Benchmark for Cs3HSe2O8 (C2/c)

### Volume
| source | value | notes |
|---|---|---|
| lab | 19.81 Å³/atom | diffraction |
| r²SCAN | 19.76 Å³/atom | calculated |